Formula & Space group & System & Theory & Result & experiment \\
\hline
PtNiGeSi & P4mm & +4.5% biaxial strain in the (010) plane, other dimensions held & PBE & ⟨d$_{NN}$⟩ 2.542 Å; shortest center-to-vertex distance in the Ge coordination polyhedron 2.546 Å; maximum first-shell Ge–neighbour separation r$_{max}$ 2.620 Å & - \\
SnPbSe$_2$ & - & sheet & HSE06 & calculated E$_{gap}$ 1.55 eV & - \\
alpha-Ga2O3 & R-3c & -0.75% uniaxial strain along [1-100] & GFN1-xTB (tight binding) & elastic strain energy 0.244 meV atom⁻¹; σ (uniaxial, tension positive) -1.046 GPa & - \\
CoCu & R$\bar{3}$m, No. 166 & at p = 10 GPa & PBEsol & atomic volume 10.4 Å^3/atom & - \\
K$_2$Co$_2$O$_3$F$_2$ & Cm, No. 8 & - & PBE+U & atomic volume 17.3 Å^3/atom & - \\
wurtzite indium(III) nitride & P6$_3$mc, No. 186 & - & HSE06 & calculated minimum direct energy gap 0.570 eV & band gap 0.7 eV (photoluminescence) \\
GeSi$_2$ & Cm, No. 8 & -2% [010] uniaxial strain & PBEsol & atomic volume 20.6 Å^3/atom & - \\
wurtzite magnesium telluride & P6$_3$mc, No. 186 & - & PBEsol+D3 & B$_0$ 39 GPa & - \\